MnCoSb (Fm-3m): theory against experiment

Net moment. Calculations give 1.223 μB/atom with r2SCAN meta-GGA. Measurements give 1.27 μB (saturation moment per atom, Fm-3m superstructure of C1b, stoichiometric bulk sample) and 1.333 μB (saturation moment per atom, magnetization).

Lattice constant a. Calculations give 11.67 Å with r2SCAN meta-GGA and 11.38 Å with DFT (PBEsol). Measurements give 11.73 Å (cubic Co2MnSb/MnSb superstructure with doubled cell, powder, X-ray diffraction).